First-principles data

[GW (G₀W₀@PBE)] ordered Ga0.5Al0.5P0.75As0.25 (Cm): theoretical band gap = 2.1 eV
[DFT (PBE)] SnTiSSe3, substitutional arsenic on the sulfur site in a sheet, 1 in 6: substitution energy = 0.8 eV
[MEAM (force field)] PdNi4 (R-3m) (remark: without LO-TO splitting): top optical phonon = 293 cm-1
[DFT (PBEsol)] FeNiB2 (Amm2), (010) surface, 8.6 Å film: density of states within about 0.2 eV of the Fermi level = 0.567 states/eV per atom, spin polarisation near the Fermi level = -23.17 %, largest spin moment on one atom = 1.866 μB
[SevenNet-0 (machine-learned potential)] ordered Ba0.5Sr0.5Zr0.5Ti0.5O3 (Pmm2) (remark: doubtful: the cell and its end members may not have kept one structure): energy of mixing from Ba2ZrTiO6 and Sr2ZrTiO6 in the P4mm structure = 3.028 meV/atom
[PBE+D3(BJ)] ordered Hf0.5Zr0.5S1.5Se0.5 (P3m1), substitutional phosphorus on the selenium site (next to 3 Hf), 1 in 6: lattice constant a = 3.635 Å, lattice constant c = 23.03 Å, mean distance from the doped site to its 3 nearest neighbours = 2.552 Å, change in volume per atom = -1.515 %
[DFT (PBE)] ordered AlP0.5As0.5 (P3m1), neutral arsenic-on-aluminum antisite (next to 1 As and 3 P), 32-atom cell, from the pure elements: defect formation energy = 2.3 eV
[DFT (PBEsol)] ScCu2PS2 (I4/mmm), (100) surface, 5.5 Å film: surface energy = 0.7 J/m2
[rSCAN] strontium magnesium iron hydride (SrMg2FeH8) (P-3m1), substitutional gallium on the magnesium site, 1 in 6 (remark: doubtful): net spin moment of the cell = 0.439 μB, largest spin moment on one atom = 0.097 μB
[PBE+D3(BJ)] magnesium telluride (MgTe), (10-10)-oriented film, about 12 Å thick: electron affinity = 3.4 eV
[DFT (PBEsol)] Ag3Pd (Pm-3m): volume = 16 Å³/atom
[PBE+D3(BJ)] HfSeS (P-3m1), substitutional iodine on the selenium site (site 1 of 2), 1 in 16: substitution energy = 0.2 eV
[DFT (PBEsol)] gold indium antimonide (Au3In2Sb) (C2/m), (010)-oriented surface, 10.5 Å film: surface energy = 0.4 J/m2
[PW91] (100) ordered SrHf0.5Zr0.5O3 surface (I4/m), 11.5 Å film: ionization energy = 5.7 eV
[PET-OMat-S (machine-learned potential)] ordered Na0.5Li0.5Ta0.5Nb0.5S3 (R3): volume = 21 Å³/atom
[PBE+D3(BJ)] Ga3Te2Se (C2/m), substitutional cadmium on the gallium site (next to 1 Ga, 2 Se and 1 Te), 1 in 18: lattice constant a = 17.11 Å, lattice constant b = 4.031 Å, lattice constant c = 10.20 Å, mean distance from the doped site to its 4 nearest neighbours = 2.714 Å, change in volume per atom = -0.119 %
[DFT (PBEsol)] (100) ordered HgS0.8Se0.2 surface (I-4m2), 8.4 Å film: surface energy = 0.2 J/m2
[optB88-vdW] vanadium ruthenium niobium oxide (VRuNb2O8) (Immm) (remark: doubtful: it includes the strain energy of another functional's geometry): energy of formation = -2.6 eV/atom
[PET-MAD-S 1.6 (machine-learned potential)] Sn2PbGe5Te2Se6 (Cm) (remark: doubtful: it includes the strain energy of another functional's geometry): energy of mixing from SnGe3TeSe3 and SnPb3TeSe3 in the Pm structure = 21.10 meV/atom
[HSE06@PBE] ordered GaTe0.5Se0.5 (P3m1), isolated sheet, 1 layer: theoretical smallest direct gap = 1.920 eV; vs measured: GaTe0.5Se0.5 (alloy, monoclinic, C2/m): band gap = 1.8 eV (nanostructure, photoluminescence)
[DFT (PBE)] Ga2Te2S (Cc): lattice constant a = 12.31 Å, lattice constant b = 7.729 Å, lattice constant c = 7.456 Å
[DFT (PBE)] barium aluminum niobate (Ba2AlNbO6) (P4/mmm): volume = 13 Å³/atom
[DFT (LDA)] brookite (titanium dioxide), (010)-oriented surface, 4.6 Å film: theoretical smallest direct gap = 3.349 eV; vs measured: bulk TiO2 (brookite, Pbca): band gap = 3.2 eV
[HSE06@PBE] lead sulfite (PbSO3) (P2_1/m), (010)-oriented surface, 10.6 Å film: theoretical smallest direct gap = 4.191 eV